First-principles data

According to MACE-MPA-0+D3(BJ) (machine-learned potential), ordered AlSb0.25As0.75 (P-43m) (+1.5% biaxial (001) strain at constant perpendicular cell length) has a lowest optical phonon at the zone centre (negative if imaginary) of 87.07 cm⁻¹.

At the EAM (force field) level, CoCu2Al (R-3m) shows a lowest optical phonon at the zone centre (negative if imaginary) of 69.79 cm⁻¹.

According to PBE+D3(BJ), Hf3SSe5 (P3m1) (at 1 GPa) has a lowest optical phonon at the zone centre (negative if imaginary) of 23.32 cm⁻¹.

According to MACE-MPA-0 (machine-learned potential), PbGe3 (P-6m2) has a lowest optical phonon at the zone centre (negative if imaginary) of 24.49 cm⁻¹.

According to PET-OMat-S (machine-learned potential), Ba2TiSnO6 (Fm-3m) (+1.2% biaxial strain in the (001) plane) has a lowest optical phonon at the zone centre (negative if imaginary) of 113.0 cm⁻¹.

At the MACE-MPA-0 (machine-learned potential) level, MgAg4Cd2Sn (R-3m) shows a lowest optical phonon at the zone centre (negative if imaginary) of 32.96 cm⁻¹.

At the PET-OMat-S (machine-learned potential) level, Ba2ZrTiO6 (Fm-3m) (+1% biaxial strain in the (001) plane) shows a lowest optical phonon at the zone centre (negative if imaginary) of -111.8 cm⁻¹.

At the PBEsol level, rutile ZnF2 (P42/mnm) (+0.8% uniaxial strain along [100]) shows a lowest optical phonon at the zone centre (negative if imaginary) of 57.85 cm⁻¹, a mean electronic relative permittivity of 2.572 and a long-wavelength refractive index (mean over directions) of 1.604. In the lab, unstrained ZnF2 (rutile, P42/mnm) shows a refractive index of 1.497 (single crystal).

According to LDA, NiAl (R-3m) has a lowest optical phonon at the zone centre (negative if imaginary) of 203.8 cm⁻¹.

According to PBEsol, InGaPSb (R3m) (-1.5% biaxial (0001) strain at constant perpendicular cell length) has a lowest optical phonon at the zone centre (negative if imaginary) of 27.16 cm⁻¹.

At the PBEsol+D3 level, wurtzite GaAs (+2% equibiaxial strain in (10-10)) shows a lowest optical phonon at the zone centre (negative if imaginary) of 54.98 cm⁻¹.

At the PET-MAD-S 1.6 (machine-learned potential) level, Hf3Ru2 (P6_3/m) shows a lowest optical phonon at the zone centre (negative if imaginary) of 14.62 cm⁻¹.

At the MACE-MPA-0 (machine-learned potential) level, Hf2GeSiO8 (Cmmm) shows a lowest optical phonon at the zone centre (negative if imaginary) of 54.71 cm⁻¹.

According to SevenNet-l3i5 (machine-learned potential), W2Ni (Fm-3m) has a lowest optical phonon at the zone centre (negative if imaginary) of 138.9 cm⁻¹.

According to r2SCAN, rhombohedral GeTe has a lowest optical phonon at the zone centre (negative if imaginary) of 102.7 cm⁻¹.

At the PET-MAD-S 1.6 (machine-learned potential) level, a 2D sheet of ordered Sb2Se0.5Te2.5 (isotropic in-plane strain of +2%) shows a lowest optical phonon at the zone centre (negative if imaginary) of 25.90 cm⁻¹.

At the LDA level, Zn4WO7 (F-43m) shows a lowest optical phonon at the zone centre (negative if imaginary) of 72.09 cm⁻¹.

According to MACE-MPA-0 (machine-learned potential), LiLuO2 (R-3m) has a lowest optical phonon at the zone centre (negative if imaginary) of 85.36 cm⁻¹.

According to PBE, TiO2-II (Pbcn) (+3% biaxial (010) strain at constant perpendicular cell length) has a lowest optical phonon at the zone centre (negative if imaginary) of -95.17 cm⁻¹, a mean electronic relative permittivity of 7.655 and a long-wavelength refractive index (mean over directions) of 2.767. Measurements on unstrained TiO2 (P42/mnm) find an electronic permittivity of 6.34 (average over crystal directions). Measurements on unstrained TiO2 (anatase, I41/amd) find a refractive index of 2.55 (in air).

According to PET-OMat-S (machine-learned potential), cubic antiperovskite Ni3ZnN (in the Mn3ZnN lattice) has a lowest optical phonon at the zone centre (negative if imaginary) of 132.7 cm⁻¹.

At the rigid-ion Morse (force field) level, pyrite-type GeO2 shows a lowest optical phonon at the zone centre (negative if imaginary) of 175.9 cm⁻¹.

At the LDA level, SnSi3 (P-4m2) (on the lattice of GeSi3) shows a lowest optical phonon at the zone centre (negative if imaginary) of 60.84 cm⁻¹.

According to GFN1-xTB (tight binding), ZrTi6N7 (C2/m) has a lowest optical phonon at the zone centre (negative if imaginary) of 126.2 cm⁻¹.

At the PBEsol level, YSc2GaN4 (P2/m) shows a lowest optical phonon at the zone centre (negative if imaginary) of -87.81 cm⁻¹.

According to vdW-DF-cx, Ba2OBr2 (Ibam) (in the Ba2OI2 lattice) has a lowest optical phonon at the zone centre (negative if imaginary) of 36.69 cm⁻¹.

According to PBE, ordered AlP0.5As0.5 (R3m) has a lowest optical phonon at the zone centre (negative if imaginary) of 90.09 cm⁻¹.

According to LDA, Na2Au2TeSe (P4mm) has a lowest optical phonon at the zone centre (negative if imaginary) of -66.83 cm⁻¹.

At the PBE+U level, K2TaSbO6 (Fm-3m) shows a lowest optical phonon at the zone centre (negative if imaginary) of 120.9 cm⁻¹.

According to optB88-vdW, ZrGa2-type TiAl2 has a lowest optical phonon at the zone centre (negative if imaginary) of 205.1 cm⁻¹.

According to PBEsol, Hg2MgSTe2 (Imm2) has a lowest optical phonon at the zone centre (negative if imaginary) of 13.91 cm⁻¹.

At the PBEsol level, phenacite-type Ge3N4 (+3% biaxial (0001) strain at constant perpendicular cell length) shows a lowest optical phonon at the zone centre (negative if imaginary) of 105.9 cm⁻¹ and a mean electronic relative permittivity of 5.531.

According to LAK, half-Heusler LuPtBi (F-43m) has a lowest optical phonon at the zone centre (negative if imaginary) of 108.0 cm⁻¹.